Simulation summary

According to PBEsol, beryllium mercury tin arsenide (BeHgSn$_{2}$As$_{4}$) (space group I-42m) has a lowest optical phonon frequency at Γ (imaginary shown as negative) of 43.01 1/cm.

According to HSE06, MgSiP$_{2}$ (space group Cm) has an average volume per atom of 20.9 Å^3/atom. Measurements on MgSiP2 (I-42d) find a volume of 20.65 Å³/atom (diffraction).